Cu2Al2SeS3 (100) surface (Pm); band alignment in G0W0 (on r²SCAN's bands); E_vac − E_VBM at the G0W0 level 5.52 eV; G0W0 electron affinity 3.22 eV
BaRh2B2 (I4/mmm); DFT-PBEsol; atomic volume 17 Å³/atom; vs experimental value: volume 17.24 Å³/atom (diffraction)
ZnMnO3 (R-3); r²SCAN+U; enthalpy of formation -1.8 eV/atom
CaH2S2 (P-3m1), ion: Ca, by: vacancy, directions: 1; r²SCAN (on a learned potential's structures, which DFT didn't relax again where its forces were small, with any size correction from that potential's own relaxations); calcium vacancy migration energy 0.63 eV
0.5 µm layer of doped (2 × 10¹⁵/cm³) AlGaAs2; DFT-PBEsol; formation energy with respect to the binary compounds 4.4 meV atom⁻¹
trigonal lithium hexafluorozirconate; DFT-HSE06; calculated VBM–CBM gap 9.0 eV
LaPdP (P6_3/mmc); DFT-r2SCAN; atomic volume 21 Å³/atom
zirconium pyroarsenate (C2/c); DFT-r2SCAN; net magnetization 0.0 μB per atom
SmPdAu2 (010) surface (Pmn2_1); learned potential, on a structure that it relaxed and DFT didn't; adsorption energy of atomic carbon with the structure optimized and evaluated by a machine-learning potential 4.49 eV; CH3 adsorption energy from relaxation with a machine-learned potential 1.01 eV; ΔE_ads(C) − ΔE_ads(CH3) (MLIP energies, MLIP-relaxed geometry) 3.48 eV
LiBiCdCl6 (P312); r²SCAN+rVV10; atomic volume 24 Å³/atom
1700 °C-grown diamond (C) B-doped to 10^20 cm⁻³; VASP (PBEsol with hybrid band edges) (remark: in holes, at the solubility limit); log10 doping limit (cm⁻³) 17.76
SnO with Tl impurities at 10^17.5 cm⁻³, grown at 400 °C under conditions corresponding to 1 on a scale from anion-poor (0) to anion-rich (1); VASP (PBEsol with hybrid band edges) (remark: an upper limit); log₁₀ of the concentration of compensating charges in cm⁻³ 12
Ra3Y2O5Se (P4/mmm); DFT-HSE06; calculated minimum direct band gap 3.53 eV
ferroelectric LiNbO3 (R3c); DFT-HSE06; calculated minimum direct band gap 5.11 eV; vs experimental value: smallest direct gap 4.3 eV (single crystal, 298 K, direct transition)
CsYCdSe3 (Cmcm); DFT-HSE06; calculated VBM–CBM gap 3.1 eV; vs experimental value: optical gap 2.54 eV (for light along the 11.1 Å axis, at an unstated temperature, by optical absorption, on a single crystal)
lithium scandate (I4_1/amd); DFT-r2SCAN; D_calc 3.44 g/cm³; decomposition energy (negative if stable) -67 meV atom⁻¹; atomization energy per atom 6.07 eV/atom